We ran GLLB-SC on Mg₃Se₂S [Cmc2₁] and found that its mh* (harmonic average over directions) is 0.699 m_e.

We ran PBEsol on Ga₂AlSbAs₂ [P3m1] and found that its atomic volume is 24.7 Å³ per atom.

When monoclinic GaAlO₃ is calculated with HSE06@PBE, the calculated max. energy gap near EF is 4.850 eV and the calculated highest occupied to lowest unoccupied eigenvalue gap is 4.850 eV. When GaAlO3 (alloy, R-3c) is measured, the band gap is 6.45 eV (film, XPS energy-loss onset).

We ran PET-OMAD-S+D3(BJ) (machine-learned potential) on the (010) surface of HfSnO4 [P21/m] (3.5 Å film) and found that its surface energy is 1.38 J/m^2.

We ran r²SCAN+D3(BJ) on the (11-20) surface of Sb2InP3 [P-6m2] (6.9 Å film) (remark: doubtful) and found that its electronic density of states near the Fermi level (within about 0.2 eV) is 0.266 states/eV per atom.

We ran r²SCAN on the (100) surface of BaTeS2 [P-421m] (3.6 Å film) and found that its valence band maximum below the vacuum level is 4.53 eV.

We ran PBEsol on Se substituting for P in zinc-blende BP [F-43m] (1 in 27) and found that its a is 4.530 Å, its mean distance between the dopant and its 4 nearest neighbours is 2.065 Å and its per-atom volume change ΔV/V0 is 0.620 %.

We ran rev-vdW-DF2 on WMo₃SeSTe₆ [Pm] and found that its atomic volume is 23.9 Å³ per atom.

We ran PBE on a neutral V-on-Hf antisite (site 2 of 2) in Hf2TiVO8 [Cmm2] (24-atom cell) and found that its electronic density of states near the Fermi level (within about 0.4 eV) is 0.321 states/eV per atom, its spin polarization near EF is 96.12 %, its M_tot per cell is 3 Bohr magnetons and its maximum local spin moment is 0.893 Bohr magnetons.

When ordered Hf₀.₅Zr₀.₅ [P6̄m2] is calculated with SevenNet-0 (machine-learned potential), the atomic volume is 23.0 Å³ per atom.

When NiS [P-3m1] is calculated with r²SCAN, the electronic density of states near the Fermi level (within about 0.4 eV) is 0.701 states/eV per atom.

We ran r²SCAN+D3(BJ) on Ti₂ZrSe₄Te₂ [C2/m] and found that its electronic density of states near the Fermi level (within about 0.4 eV) is 0.274 states/eV per atom.

When Fe₅Pt₃Ni₄ [Pm] is calculated with PBEsol, the a is 5.148 Å, the unit-cell parameter b is 3.630 Å, the c is 8.144 Å, the ρ is 12.59 g/cm³, the average nearest-neighbor distance is 2.534 Å and the conventional unit cell angle β is 107.7 degrees.

When O-site N (N_O) (next to 1 W) in ordered W₀.₅Mo₀.₅O₃ [P4mm] (N doping level: 16.7%) is calculated with LDA, the M_tot per cell is 1 Bohr magnetons and the maximum local spin moment is 0.505 Bohr magnetons.

We ran PBEsol on a (110)-oriented surface of Ta₂W₂Mo [I4mm] (film thickness 9.1 Å) (remark: doubtful: it includes the strain energy of another functional's geometry) and found that its surface energy is 3.21 J/m^2.

We ran MACE-MPA-0 (machine-learned potential) on Al-site Zn (Zn_Al) (next to 6 Al, 2 Cu and 4 Ni) in NiCuAl₂ [P2/m] (sublattice concentration 1/16) and found that its substitution energy E_sub is 0.34 eV.

When a (110)-oriented surface of ordered W₀.₅Mo₀.₅Si₂ [Cmme] (film thickness 3.9 Å) is calculated with PBEsol, the surface energy is 2.81 J/m^2.

When MgCd₂TeS₂ [Cc] is calculated with PET-MAD-S 1.6 (machine-learned potential), the B0 is 50 GPa.

We ran PBEsol+SOC on a sheet of SnGeS2Se2 [P2/m] (1 layer) (remark: doubtful: it includes the strain energy of another functional's geometry) and found that its E_form is -0.26 eV/atom.

When a (010)-oriented surface of InGaAlP₃ [Cm] (film thickness 7.9 Å) is calculated with HSE06@PBE, the calculated bandgap energy is 2.11 eV.

We ran PBE on TiGeSi₂N₄O₂ [P1] (remark: doubtful) and found that its mh* (harmonic average over directions) is 1.761 m_e.

When SrCaMg4 [P63mc] is calculated with PBE+D3(BJ) (remark: doubtful: it includes the strain energy of another functional's geometry), the energy relative to the composition-weighted average of CaMg₂ and SrMg₂ in their P63/mmc forms is 2.547 meV/atom.

When a substitutional Bi dopant (Bi_Zn) in Zn [Fm3̄m] (sublattice concentration 1/27) is calculated with MACE-MPA-0 (machine-learned potential), the substitution energy E_sub is 1.42 eV.

When a (001)-oriented surface of V₂WGe₆ [C222] (film thickness 19.9 Å) is calculated with PET-OMAD-S (machine-learned potential), the surface energy is 1.39 J/m^2.

When a (110)-oriented surface of ordered Sc₀.₅In₀.₅N [P4/mmm] (film thickness 9.0 Å) is calculated with HSE06, the calculated bandgap energy is 1.09 eV.

When rutile SnO₂ [P4₂/mnm] is calculated with MACE-MPA-0 (machine-learned potential), the E_form is -1.82 eV/atom. Experiment gives it a formation enthalpy of -138.8 kcal/mol (rutile).

We ran PBEsol on K₂Cd₂O₃ [P2₁/c] and found that its atomic volume is 18.1 Å³ per atom. In the lab, it shows a volume of 18.24 Å³/atom (diffraction).

When W-site Bi (Bi_W) in a sheet of WSe₂ (sublattice concentration 1/12) is calculated with LDA, the a is 3.334 Å, the thickness between the outermost atoms is 3.344 Å, the mean distance between the dopant and its 6 nearest neighbours is 2.776 Å and the per-atom area change ΔA/A0 is 4.969 %.

When Mo₄S₂AsTe₅ [P3m1] (well-separated dopants) is calculated with rVV10 (remark: doubtful: the cell isn't fully relaxed), the M_tot per cell is 0.637 Bohr magnetons, the maximum local spin moment is 0.088 Bohr magnetons and the pairwise interaction energy ΔE_int (positive = repulsive) is 0.313 eV.

We ran r²SCAN+D3(BJ)-ATM on Cu2InGaO4 [Pmma] and found that its calculated max. energy gap near EF is 0.865 eV and its calculated highest occupied to lowest unoccupied eigenvalue gap is 0.865 eV.

We ran PBE+D3(BJ) on AlCl3 [C2/m] and found that its atomic volume is 22.5 Å³ per atom. As measured, it has a volume of 22.09 Å³/atom (diffraction).

When SnSi2CGe2 [Imm2] is calculated with PBEsol, the atomic volume is 19.1 Å³ per atom.